DFT results

1. orthorhombic Zn2AgMgSe4 in Fmm2, no. 42: r2SCAN lattice constant a 7.987 Å, lattice constant b 7.990 Å, lattice constant c 12.24 Å, density 4.924 g/cm³, mean distance to the nearest neighbour 2.483 Å
2. trigonal Sn4Ru6Pd in P3m1, no. 156, under 9 GPa: PBEsol lattice constant a 4.335 Å, lattice constant c 10.69 Å, density 11.34 g/cm³, mean distance to the nearest neighbour 2.580 Å, shortest distance from Sn to its first shell of neighbours 2.519 Å, longest distance from Sn to its first shell of neighbours 2.991 Å
3. rhombohedral Al6Si5 in R-3c, no. 167, under 20 GPa: HSE06 lattice constant a 10.56 Å, lattice constant c 10.99 Å, density 2.837 g/cm³, mean distance to the nearest neighbour 2.321 Å, shortest distance from Si to its first shell of neighbours 2.276 Å, longest distance from Si to its first shell of neighbours 2.472 Å
4. Si2CO6 in C2, +1.5% biaxial strain in the (001) plane: PBEsol lattice constant a 7.683 Å, lattice constant b 4.915 Å, lattice constant c 5.049 Å, density 2.860 g/cm³, mean distance to the nearest neighbour 1.490 Å, shortest distance from C to its first shell of neighbours 1.390 Å
5. monoclinic NbSr4Sb3O14 in Cm, no. 8, (001) in-plane biaxial strain of -1%: PBEsol lattice constant a 27.18 Å, lattice constant b 3.915 Å, lattice constant c 5.721 Å, density 5.634 g/cm³, mean distance to the nearest neighbour 2.038 Å, shortest distance from O to its first shell of neighbours 1.888 Å
6. trigonal Sn3Sb2Se6 in P-31m, no. 162: r2SCAN lattice constant a 7.065 Å, lattice constant c 7.353 Å, density 5.609 g/cm³, mean distance to the nearest neighbour 2.930 Å
7. orthorhombic FeWB2 in Pnma, no. 62: r2SCAN lattice constant a 5.215 Å, lattice constant b 3.188 Å, lattice constant c 8.787 Å, density 11.88 g/cm³, mean distance to the nearest neighbour 1.972 Å, shortest distance from Fe to its first shell of neighbours 2.013 Å
8. triclinic C4H8N10O8 in P-1, no. 2: r2SCAN+D3(BJ) lattice constant a 5.765 Å, lattice constant b 7.297 Å, lattice constant c 8.185 Å, density 1.897 g/cm³, mean distance to the nearest neighbour 1.197 Å [expt.: a = 5.769, b = 7.321, c = 8.406 Å (single crystal, 296 K, single-crystal X-ray diffraction, on the paper's own axes)]
9. zinc-blende beryllium sulfide, (111) in-plane biaxial strain of -0.75%: HSE06 lattice constant a 4.831 Å, density 2.419 g/cm³, mean distance to the nearest neighbour 2.089 Å, shortest distance from S to its first shell of neighbours 2.089 Å, longest distance from S to its first shell of neighbours 2.100 Å, strain normal to the (111) plane 0.282 % [expt.: unstrained BeS (cubic, F-43m): density = 2.36 g/cm³ (298 K); unstrained BeS (zinc blende, F-43m): a = 4.862 Å]
10. Sb4Se3 in R-3m: rev-vdW-DF2 lattice constant a 4.166 Å, lattice constant c 39.44 Å, density 6.083 g/cm³, mean distance to the nearest neighbour 2.886 Å, shortest distance from Sb to its first shell of neighbours 2.847 Å, longest distance from Sb to its first shell of neighbours 3.016 Å
11. Sr10N4SeS3 in P1, -3% biaxial strain in the (010) plane: HSE06 lattice constant a 7.200 Å, lattice constant b 7.469 Å, lattice constant c 9.180 Å, density 4.206 g/cm³, mean distance to the nearest neighbour 2.609 Å, shortest distance from S to its first shell of neighbours 2.916 Å
12. stannite ZnCu2SiTe4 in I-42m, no. 121, (110) in-plane biaxial strain of +3%: HSE06 lattice constant a 6.034 Å, lattice constant c 12.34 Å, density 5.412 g/cm³, mean distance to the nearest neighbour 2.593 Å, shortest distance from Te to its first shell of neighbours 2.557 Å, longest distance from Te to its first shell of neighbours 2.759 Å [expt.: unstrained ZnCu2SiTe4 (stannite, I-42m): density = 5.77 g/cm³ (300 K, X-ray); unstrained ZnCu2SiTe4 (tetragonal, I-42m): a = 5.972 Å]